First-principles data

With rev-vdW-DF2, we obtain for IrTeCl (P3m1) an incompressibility of 39 GPa.

With HSE06, we obtain for RhCu4 (I4/m) an incompressibility of 152 GPa.

With r2SCAN, we obtain for monoclinic Cd<sub>4</sub>Se<sub>3</sub>O (Cm, no. 8) an incompressibility of 48 GPa.

With PBEsol, we obtain for trigonal ZnCoPb<sub>2</sub>O<sub>2</sub>Se<sub>2</sub> (P3m1, no. 156) (remark: not the ground state) an incompressibility of 65 GPa.

Calculations on orthorhombic AlIrRuTa (Pmmm, no. 47) with MACE-MPA-0 (machine-learned potential) yield an incompressibility of 280 GPa.

With PBEsol, we obtain for rhombohedral RhNaTe<sub>2</sub> (R-3m, no. 166) an incompressibility of 45 GPa.

With PBEsol, we obtain for MgAgZn2 (I4/mmm) an incompressibility of 81 GPa.

Calculations on tetragonal CoRuScP<sub>2</sub> (I-4m2, no. 119) with PET-OMat-S (machine-learned potential) yield an incompressibility of 178 GPa.

Calculations on cubic LaMg<sub>2</sub>Ca (Fm-3m, no. 225) with r2SCAN yield an incompressibility of 31 GPa.

Calculations on La5YAl2C2 (I4/mmm) with PBEsol yield an incompressibility of 63 GPa.

Calculations on cubic TlCu<sub>4</sub>Mg (F-43m, no. 216) with WC yield an incompressibility of 115 GPa.

With PBEsol, we obtain for Sr2Ag6Al3Ga (P-6m2) an incompressibility of 75 GPa.

With PET-OMat-S (machine-learned potential), we obtain for trigonal Ga<sub>2</sub>InYN<sub>4</sub> (P3m1, no. 156) an incompressibility of 126 GPa.

Calculations on monoclinic WV<sub>2</sub>O<sub>8</sub> (Cm, no. 8) with MACE-MPA-0 (machine-learned potential) yield an incompressibility of 89 GPa.

Calculations on cubic AgLaMgCa (F-43m, no. 216) with PBEsol yield an incompressibility of 41 GPa.

Calculations on trigonal Sr<sub>3</sub>STe<sub>2</sub> (P-3m1, no. 164) with LDA yield an incompressibility of 44 GPa.

With PBEsol, we obtain for rhombohedral Li<sub>2</sub>NaSb (R3m, no. 160) an incompressibility of 18 GPa.

With PBEsol, we obtain for NaMg2AlS4 (I-42m) an incompressibility of 45 GPa.

Calculations on CaSn3Te4 (Pm-3m) with r2SCAN yield an incompressibility of 44 GPa.

Calculations on trigonal AlGa<sub>2</sub>InSb<sub>4</sub> (P3m1, no. 156) with PBEsol yield an incompressibility of 48 GPa.

With PET-OMAD-S (machine-learned potential), we obtain for orthorhombic Al<sub>5</sub>MoTi<sub>2</sub> (Pmmm, no. 47) an incompressibility of 121 GPa.

Calculations on KSr2AsO (P4/mmm) with PBEsol yield an incompressibility of 48 GPa.

Calculations on monoclinic LaBrI<sub>2</sub> (P2<sub>1</sub>/m, no. 11) with PET-OMat-S (machine-learned potential) yield an incompressibility of 18 GPa.

With SevenNet-l3i5 (machine-learned potential), we obtain for CsBiF4 (P4/mmm) an incompressibility of 54 GPa.

With PBEsol, we obtain for tetragonal AlZnY<sub>4</sub> (P4/mmm, no. 123) an incompressibility of 53 GPa.

Calculations on hexagonal AlYCO (P6<sub>3</sub>mc, no. 186) with HSE06 yield an incompressibility of 165 GPa.

With SevenNet-l3i5 (machine-learned potential), we obtain for CsTlK₂I₄ (P2/m, monoclinic) an incompressibility of 10 GPa.

With PET-MAD-S 1.6 (machine-learned potential), we obtain for tetragonal Mo<sub>4</sub>W<sub>2</sub>TaTi (P4/mmm, no. 123) an incompressibility of 191 GPa.

Calculations on α-MgSO<sub>4</sub> with r2SCAN yield an incompressibility of 80 GPa. In the lab, MgSO4 (Cmcm) shows a bulk modulus of 64.11 GPa (neutron powder diffraction to 6.4 GPa at room temperature).

Calculations on SrSb2HfO6 (R3) with PBEsol yield an incompressibility of 27 GPa.

Calculations on monoclinic PbLiBr<sub>3</sub> (P2<sub>1</sub>/m, no. 11) with SevenNet-0 (machine-learned potential) yield an incompressibility of 4 GPa.

Calculations on tetragonal Fe<sub>2</sub>Nb<sub>5</sub>Ta (I4/mmm, no. 139) with PBEsol yield an incompressibility of 199 GPa.